formula & symmetry & case & lab value & functional & remark & result \\
\hline
Rh2Cu2Zn3 & R-3m & - & - & PET-OMat-S (machine-learned potential) & - & E$_f$ -0.2 eV per atom \\
Fe$_3$Pt$_2$Pd & - & (101)-oriented slab, about 10 Å thick ({301} on the underlying tetragonal axes) & - & PBEsol & - & magnetization M 1.7 μB per atom \\
AlAsSiS & P3m1 & 2D form, 2 layers & - & HSE06+D3 & - & calculated E$_{gap}$ 1.7 eV \\
Co$_4$PtNiAl$_2$ & C2/m & $\mathrm{Co_{Al}}^{0}$, 32-atom cell & - & PBEsol & - & D(E) averaged from about 0.4 eV below to about 0.4 eV above E$_F$ 1.114 states/eV per atom; spin polarization around the Fermi energy -54.32 %; net spin magnetisation per cell 25.29 μB; highest spin magnetic moment among all atomic sites 1.586 μB \\
NaCl-type ScP & - & - & volume 18.74 Å³/atom (diffraction) & rSCAN & - & volume per atom 19 Å³ per atom \\
ordered In$_{0.2}$Ga$_{0.8}$As$_{0.2}$Sb$_{0.8}$ & Cm & - & - & r2SCAN & - & volume per atom 29 Å³ per atom \\
Pd$_3$Au$_2$Al(010) slab & Cmmm & 6.2 Å film & - & HSE06 & - & D(E) averaged from about 0.2 eV below to about 0.2 eV above E$_F$ 0.229 states/eV per atom \\
SrS3 & P-421m & (100) surface, 13.3 Å film & - & GW (G₀W₀@r²SCAN) & - & calculated E$_g$ (direct) 3.348 eV \\
HgRhF$_6$ & R$\bar{3}$ & $\mathrm{Hg_{i}}^{0}$, 32-atom cell, from the pure elements & - & LDA & doubtful: it includes the strain energy of another functional's geometry & formation enthalpy -1.3 eV \\
SnAl$_4$O$_7$ & Pmn2$_1$ & $\mathrm{Bi_{Sn}}$, 1 in 4 & - & vdW-DF-cx & doubtful: differences from other cells or methods may come from unequal k-meshes, smearings or other settings & highest spin magnetic moment among all atomic sites 0.601 μB \\
SnSi$_2$Ge$_3$ & P$\bar{4}$m2 & $\mathrm{Bi_{Ge}}$ (site 2 of 4), 1 in 12 & - & LDA & - & energy of substitution 1.3 eV \\
Pd$_3$Au$_3$Cu$_2$ & Immm & - & - & PET-MAD-S 1.6 (machine-learned potential) & - & G$_H$ 43.92 GPa; Hill-averaged Young's modulus 119.0 GPa; ν$_H$ 0.355; polycrystalline longitudinal elastic wave velocity v$_l$ 3.707 km/s; shear sound speed (polycrystalline) 1.758 km/s; Debye temperature (elastic) 238.0 K \\